DFT results

1. trigonal In2O3 (P3121), -0.5% isotropic strain within the (11-20) plane: r2SCAN (remark: doubtful) hole mass (harmonic mean over directions) 1.976 m_e
2. Ru, -0.8% isotropic strain within the (10-10) plane: revPBE density of states within about 0.2 eV of the Fermi level 0.801 states/eV per atom, mean Fermi velocity 6.771 10⁵ m/s
3. paraelectric LiTaO3: WC calculated smallest direct gap 3.323 eV; vs lab value: LiTaO3 (R3c): smallest direct gap 4.9 eV (298 K)
4. trigonal WNbS2Se2 (P3m1), +2.4% biaxial strain in (0001), no Poisson relaxation: GFN1-xTB (tight binding) density of states within about 0.2 eV of the Fermi level 0.806 states/eV per atom, energy relative to the unstrained cell 10.95 meV/atom, mean in-plane stress, positive in tension 3.825 GPa
5. trigonal InGa3P4 (P3m1): GFN1-xTB (tight binding) volume 23 Å³/atom
6. trigonal MgCdZnS3 (P3m1): PET-OMAD-S+D3(BJ) (machine-learned potential) volume 21 Å³/atom
7. Li2CuSn (F-43m), on the lattice of Li2AuSn: PBEsol lowest optical phonon at the zone centre (negative if imaginary) 113.4 cm⁻¹
8. tetragonal KTaO2S (P4/mmm), at a pressure of 5 GPa: GLLB-SC calculated smallest direct gap 2.148 eV
9. orthorhombic Cd2SbTaAs4 (Pmm2): r2SCAN volume 28 Å³/atom
10. monoclinic CdSnSi2O7 (C2): r2SCAN+rVV10 mean electron effective mass 0.37 m_e
11. orthorhombic Ag2FBr (Amm2), at a pressure of 8 GPa: PBE+D3(BJ) volume 17 Å³/atom
12. W3Se5S, free-standing 2D crystal, both in-plane lattice constants changed by +0.5%: rSCAN calculated band gap 1.8 eV
13. trigonal FeCoPt (P3m1): PBEsol lattice constant a 2.650 Å, lattice constant c 6.206 Å, density 13.63 g/cm³, mean distance to the nearest neighbour 2.491 Å
14. tetragonal Na8IrPtO8 (P4/m), +3.6% uniaxial deformation along [110]: PET-OMAD-S (machine-learned potential) energy relative to the unstrained cell 3.686 meV/atom, uniaxial stress, positive in tension 2.105 GPa
15. monoclinic Mg2ZnO3 (C2/m), -1% isotropic strain within the (010) plane: PET-OMAD-S (machine-learned potential) energy relative to the unstrained cell 2.281 meV/atom, mean in-plane stress, positive in tension -3.821 GPa
16. NaAgHgO2 (I4mm), at 7.5 GPa: PBEsol volume 14 Å³/atom
17. CuAu-ordered Ga2SbAs (P-4m2): PBE0 calculated smallest direct gap 1.150 eV; vs lab value: GaAs0.5Sb0.5 (alloy, F-43m): band gap 0.81 eV
18. Sc2GeHfO6 (R-3), at 3 GPa: HSE06 calculated smallest direct gap 3.941 eV
19. rhombohedral Cd6Sb3As (R-3m): r2SCAN volume 30 Å³/atom
20. orthorhombic Ga2S3 (Imm2), at a pressure of 4 GPa: HSE06@PBE calculated band gap 2.7 eV; vs lab value: Ga2S3 (Cc) at ambient pressure: band gap 3.4 eV
21. MgZnO2 (R3m), +1.2% biaxial strain in the (0001) plane: LDA (remark: doubtful) hole mass (harmonic mean over directions) 0.722 m_e
22. c-BAs: PBE volume 14 Å³/atom; vs lab value: volume 13.63 Å³/atom (diffraction)
23. B2 AlPd (Pm-3m), +1.6% uniaxial strain along [110]: MEAM (force field) energy relative to the unstrained cell 1.263 meV/atom, uniaxial stress, positive in tension 1.940 GPa
24. monoclinic HfZr4V2N7 (Cm), +1% isotropic strain within the (001) plane: PBEsol lattice constant a 10.47 Å, lattice constant b 3.160 Å, lattice constant c 9.365 Å, density 8.014 g/cm³, mean distance to the nearest neighbour 2.150 Å, shortest distance from Hf to its first shell of neighbours 2.161 Å